PET-OMat-S (machine-learned potential) gives InAgHf2 (P4/mmm, #123) (remark: without LO-TO splitting) a highest Γ-point phonon frequency of 155 cm-1. GGA-PBEsol gives Ni3V2 (I4/mmm, #139) (remark: without LO-TO splitting) a highest Γ-point phonon frequency of 304 cm-1. r²SCAN gives Sn2Ge7Si3 (P3m1, #156) (+1.5% shear strain between [1-100] and [11-20]) (remark: without LO-TO splitting) a highest Γ-point phonon frequency of 451 cm-1. SevenNet-0 (machine-learned potential) predicts that Ba2SrGa2AsP3 (Cm) (remark: without LO-TO splitting) has a highest Γ-point phonon frequency of 264 cm-1. r²SCAN predicts that Ba2N2Br (C2/c, #15) (-0.8% uniaxial strain along [100]) (remark: without LO-TO splitting) has a highest Γ-point phonon frequency of 1289 cm-1. r²SCAN gives Al4CdAs4Te (R3m, #160) (on the lattice of CdAl4P4Te) (remark: without LO-TO splitting) a highest Γ-point phonon frequency of 406 cm-1. GGA-PBEsol predicts that Ga2B5N6P (R3m) (remark: without LO-TO splitting) has a highest Γ-point phonon frequency of 1200 cm-1. SevenNet-l3i5 (machine-learned potential) gives LiBSiS4 (I-4, #82) (remark: without LO-TO splitting) a highest Γ-point phonon frequency of 611 cm-1. WC gives Ru2Ti (Fd-3m, #227) (remark: without LO-TO splitting) a highest Γ-point phonon frequency of 342 cm-1. r²SCAN predicts that Hg2Cd3SSe4 (R3m, #160) (remark: without LO-TO splitting) has a highest Γ-point phonon frequency of 271 cm-1. r²SCAN gives PtRuO4 (Cmmm, #65) (+2.4% biaxial strain in the (001) plane) (remark: without LO-TO splitting) a highest Γ-point phonon frequency of 681 cm-1. LDA predicts that LiNaH4O2BrI (Pm, #6) (remark: without LO-TO splitting) has a highest Γ-point phonon frequency of 3302 cm-1. r²SCAN predicts that MnCr3Hf2 (R-3m, #166) (+1.2% uniaxial strain along [11-20]) (remark: without LO-TO splitting) has a highest Γ-point phonon frequency of 350 cm-1. PET-OMat-S (machine-learned potential) gives Pb2In7 (P-31m, #162) (remark: without LO-TO splitting) a highest Γ-point phonon frequency of 79 cm-1. GGA-PBEsol predicts that Pt3NiTa6 (Amm2, #38) (+1.5% biaxial strain in the (100) plane, other dimensions held) (remark: without LO-TO splitting) has a highest Γ-point phonon frequency of 175 cm-1. vdW-DF2 predicts that Pt2NaS3 (R-3m, #166) (remark: without LO-TO splitting) has a highest Γ-point phonon frequency of 306 cm-1. r²SCAN predicts that ZnCd4Se2Te3 (R3m, #160) (on the lattice of Hg4ZnSe2Te3) (remark: without LO-TO splitting) has a highest Γ-point phonon frequency of 193 cm-1. HSE gives CuAgHf (I4mm, #107) (remark: without LO-TO splitting) a highest Γ-point phonon frequency of 175 cm-1. r2SCAN+D3(BJ) predicts that TiF (R-3m, #166) (+2% biaxial strain in the (0001) plane) (remark: without LO-TO splitting) has a highest Γ-point phonon frequency of 527 cm-1. HSE gives rutile SnO2 (-0.75% biaxial strain in the (100) plane) (remark: without LO-TO splitting) a highest Γ-point phonon frequency of 781 cm-1. As measured, unstrained SnO2 (rutile, P42/mnm) has a highest zone-centre phonon of 779.2 cm⁻¹ (powder, Raman). PBE0 predicts that CrBa2SbO6 (Fm-3m, #225) (+1.5% biaxial strain in the (111) plane) (remark: without LO-TO splitting) has a highest Γ-point phonon frequency of 740 cm-1. PET-MAD-S 1.6 (machine-learned potential) predicts that CdLuAsS (R3m) (remark: without LO-TO splitting) has a highest Γ-point phonon frequency of 290 cm-1. GGA-PBEsol predicts that Ga4Sr2BaO9 (R32, #155) (remark: without LO-TO splitting) has a highest Γ-point phonon frequency of 714 cm-1. HISS gives Mn3Si (Pm-3m) (on the lattice of Mn3Ge) (remark: doubtful; without LO-TO splitting) a highest Γ-point phonon frequency of 224 cm-1.